| formula | space group | system | method | remark | result | measured |
|---|---|---|---|---|---|---|
| Al2PSb | No. 26 | uniaxial strain ∥ [001]: +2.4% | DFT-PBEsol | doubtful | mean clamped-ion dielectric constant 10.53; zero-frequency electronic refractive index (directional average) 3.245 | - |
| aluminium tetraoxycarbide | No. 36 | - | DFT (LDA) | - | V/N 12.1 Å3/atom | volume = 12.46 Å³/atom (diffraction) |